* 1T-HfSe2 (P-3m1), sheet, 2 layers: HSE06@PBE computed direct band gap 2.367 eV [expt.: bulk HfSe2 (1T, P-3m1): smallest direct gap = 2.02 eV (reflectivity)]
* Li2GaAlO4 (0 1 0) surface (C2/m), 7.1 Å film: HSE06@PBE computed direct band gap 4.339 eV
* In2GaP3 (0 1 0) surface (Imm2), 12.1 Å film: HSE06@PBE computed direct band gap 1.910 eV
* CsCNO (1 0 0) surface (Pnma), 11.7 Å film: HSE06@PBE computed direct band gap 5.665 eV
* KScBr4 (0 1 0) surface (Cmmm), 10.6 Å film: HSE06 computed direct band gap 3.908 eV
* antifluorite Li2S (1 1 1) surface (Fm-3m), 16.4 Å film: HSE06@PBE computed direct band gap 4.401 eV
* orthorhombic TlI, isolated sheet, 1 layer: HSE06@PBE computed direct band gap 3.410 eV [expt.: bulk TlI (Cmcm): band gap = 2.87 eV (single crystal, 2 K, polarised reflectance)]
* SiO2 (Pna21): r2SCAN computed direct band gap 6.336 eV [expt.: SiO2 (P42/mnm): optical gap = 8.75 eV (single crystal, 290 K, optical absorption threshold)]